First-principles data

Crystal  Symmetry  Case  lab value  Theory  Remark  Volume per atom [Å³ per atom]
Hf₂LaKO₆  No. 225  P = 6 GPa  -  r²SCAN+D3(BJ)  -  13.4
NbTaAsP  No. 44  +1.5% equibiaxial strain in (010)  -  PET-OMat-S (machine-learned potential)  -  17.2
AlScN₂  No. 123  -2% [100] uniaxial strain  -  RPBE  -  10.3
Ge₃Si₃N₈  No. 6  +1.5% [100] uniaxial strain  -  PET-OMAD-S+D3(BJ) (machine-learned potential)  -  11.3
NiWO4  P2/c  -2.4% uniaxial strain along [100]  unstrained NiWO4 (P2/c): volume = 10.65 Å³/atom (diffraction)  PBE  -  10.8
Ga₆Mn₆Hf  No. 191  -  -  PBEsol  -  13.4
Li₂O  No. 224  P = 2 GPa  Li2O (Fm-3m) at ambient pressure: volume = 8.22 Å³/atom (diffraction)  LDA  -  10.9
wurtzite ZnS  -  input structure: wurtzite (B4)  volume = 19.81 Å³/atom (diffraction)  SevenNet-l3i5+D3(BJ) (machine-learned potential)  -  19.5
BaPbSn2O6  Amm2  +2% biaxial strain in the (001) plane  -  optB88-vdW  -  15.1
Si2GeO6  C222  +0.8% uniaxial strain along [100]  -  rigid-ion Morse (force field)  -  14.9
B2 RuAl  Pm-3m  -  volume = 13.39 Å³/atom (diffraction)  BLYP  -  14.2
Cu₂WTi  No. 25  -  -  EAM (force field)  doubtful: it relaxed to a cell whose proportions differ from the given one's by over 8%  15.0
Co₅Fe₃  No. 25  +1.6% equibiaxial strain in (010)  -  MEAM (force field)  -  11.7
delafossite CoPdO₂  No. 166  +1.2% [112̄0] uniaxial strain  -  PBE  -  10.6
AlInN2  P4/mmm  -  -  PBEsol  -  10.9
AlGaIn₂Se₆  No. 187  -  -  MACE-MPA-0 (machine-learned potential)  -  25.3
PbGaPt₆  No. 123  +1% equibiaxial strain in (100)  -  r²SCAN  -  16.2
SnSi₁₁  No. 8  -1.5% equibiaxial strain in (001)  -  SevenNet-l3i5 (machine-learned potential)  -  21.1
PdAg7  Pmm2  -  -  GFN1-xTB (tight binding)  -  18.5
YCu3Se3  R-3  -  -  PBEsol  -  19.0
AuI  No. 138  +1.5% equibiaxial strain in (001)  unstrained AuI (P42/ncm): volume = 32.48 Å³/atom (diffraction)  PBE+D3(BJ)  -  31.8
NbTi₂CN₂  No. 107  -  -  PET-OMat-S (machine-learned potential)  -  10.4
TiZn2  Fd-3m  -  TiZn2 (P63/mmc): volume = 15.19 Å³/atom (diffraction)  MACE-MPA-0 (machine-learned potential)  -  15.1
MgCd2SSe2  Imm2  -  -  PBE  -  27.3
rock-salt NbC  Fm-3m  +1.6% biaxial strain in the (001) plane  unstrained NbC (Fm-3m): volume = 11.16 Å³/atom (diffraction)  PBEsol  -  11.3
SnGe₅Si₂  No. 156  -  -  GFN1-xTB (tight binding)  -  24.6
AlGaIn₂P₄  No. 156  P3m1-type order, 40% pairs of dissimilar atoms  -  PET-OMAD-S (machine-learned potential)  -  22.8
PbZrBa₂O₆  No. 225  -1.5% equibiaxial strain in (111)  -  PBEsol  -  14.8
Sn₅Ge₁₁  No. 156  -  -  PBEsol  -  26.3
B₂S₂Te  No. 109  -2.4% [110] uniaxial strain  -  PET-MAD-S 1.6 (machine-learned potential)  -  16.8
ZnMg₄O₅  No. 166  -1.5% [0001] uniaxial strain  -  SevenNet-0 (machine-learned potential)  -  9.7
Al₂Ga₂N₂AsP  No. 3  +0.5% equibiaxial strain in (001)  -  MACE-MPA-0 (machine-learned potential)  doubtful: it relaxed to a cell whose proportions differ from the given one's by over 8%  15.8